[DFT (PBE)] N₃Ti₂W (No. 139): mean atomic volume = 9.8 Å³ per atom
[r2SCAN meta-GGA] S₈Sn₃Zr (No. 166): mean atomic volume = 23.8 Å³ per atom
[MACE-MPA-0 (machine-learned potential)] Ga6P5As (Cm): mean atomic volume = 21.1 Å³ per atom
[DFT-LDA] Ga (Fmmm): mean atomic volume = 17.9 Å³ per atom; vs lab value: Ga (Cmcm): volume = 18.68 Å³/atom (257 K, diffraction)